DFT results

dicalcium nitride [R3̄m, no. 166] / rVV10 / formation energy: -0.87 eV/atom
hydrophilite (calcium chloride), on the r2SCAN+rVV10 structure / AFQMC / cohesive energy: 4.28 eV per atom; vs experiment: cohesive energy = 291.5 kcal/mol
FeB-type YNi [Pnma, no. 62] / r²SCAN / formation energy: -0.37 eV/atom
Nb2CAs MAX phase [P63/mmc] / r2SCAN0 / lattice constant a: 3.322 Å / lattice constant c: 11.791 Å; vs experiment: a = 3.31, c = 11.9 Å (MAX phase)
tungsten tetrachloride [C2/m, no. 12] / HSE06+D3 / formation energy: -0.94 eV/atom; vs experiment: formation enthalpy = -106 kcal/mol, or -0.919 eV/atom (298 K)
rock-salt LiBr [Fm-3m] / r2SCAN+D4 / bulk modulus: 29 GPa; vs experiment: bulk modulus = 24.3 GPa (isothermal, static compression)
cubic lithium iodide / BEEF-vdW / volume: 27.6 Å³/atom; vs experiment: volume = 27.00 Å³/atom (diffraction)
cubic Laves phase lanthanum dialuminide / optB86b-vdW / bulk modulus: 70 GPa; vs experiment: bulk modulus = 69 GPa
epsilon-tellurium tetraiodide / r²SCAN / formation energy: -0.14 eV/atom; vs experiment: TeI4 (phase not stated): formation enthalpy = -35.9 kJ/mol (298.15 K, heat of solution)
MnGa₄ [Im3̄m, no. 229] / PBE+D3 / longitudinal speed of sound: 5.42 km/s / transverse speed of sound: 3.28 km/s / Debye temperature: 419 K; vs experiment: Debye temperature = 389 K (cubic PtHg4 type, calorimetric, relaxation calorimetry)
crocoite (lead chromate) / PBE0 / lattice constant a: 6.838 Å / lattice constant b: 7.502 Å / lattice constant c: 8.823 Å / cell angle β: 126.57 degrees; vs experiment: b = 7.406 Å (4.5 K, time-of-flight neutron powder diffraction, on the paper's own axes)
Co3Al2Si3O12 [Ia-3d] / BEEF-vdW / calculated least direct gap: 1.29 eV